First-principles data

Crystal	Symmetry	Case	Theory	Remark	ω_max(Γ) [cm⁻¹]	measured
BN	-	freestanding sheet	r²SCAN+D3(BJ)	without LO-TO splitting	1365	-
Sn₂SSe	Pmmn, #59	-	DFT (PBEsol)	without LO-TO splitting	183	-
alpha-SnS	-	-	DFT (LDA)	without LO-TO splitting	276	-
Mo₃WS₅Se₃	Pm, #6	-	PBE+D3(BJ)	without LO-TO splitting	448	-
Li3NbO8	I-42m	-	DFT (PBEsol)	without LO-TO splitting	913	-
trigonal Se	-	-	DFT (LDA)	doubtful: it relaxed to a cell whose proportions differ from the given one's by over 8%; without LO-TO splitting	199	highest zone-centre phonon 237 cm⁻¹ (Raman-active A1 mode)
CdMgTe₂	P3m1, #156	-	DFT (PBEsol)	without LO-TO splitting	272	-
hcp Re	P6₃/mmc, #194	-	DFT (PBE)	without LO-TO splitting	112	-
rutile GeO2	P42/mnm	at 5 GPa	rigid-ion Morse (force field)	without LO-TO splitting	998	GeO2 (rutile, P42/mnm) at ambient pressure: highest zone-centre phonon 870 cm⁻¹ (single crystal, nonpolarized backscattering Raman)
InBN2	P-6m2	-	rev-vdW-DF2	without LO-TO splitting	874	-
SnTiN2	R-3m	-	SevenNet-l3i5 (machine-learned potential)	without LO-TO splitting	509	-
In₂RbCsCl₆	F-43m, #216	-	PET-OMat-S (machine-learned potential)	without LO-TO splitting	247	-
AlInN₂	P3m1, #156	-	DFT (PBE)	without LO-TO splitting	691	-
AlBNAs	P3m1	-	DFT (LDA)	without LO-TO splitting	876	-
SnHfSr₂O₆	I4/m, #87	uniaxial strain ∥ [110]: +2%	DFT (LDA)	without LO-TO splitting	808	-
NiReSb	F-43m, #216	-	MACE-MPA-0 (machine-learned potential)	without LO-TO splitting	207	-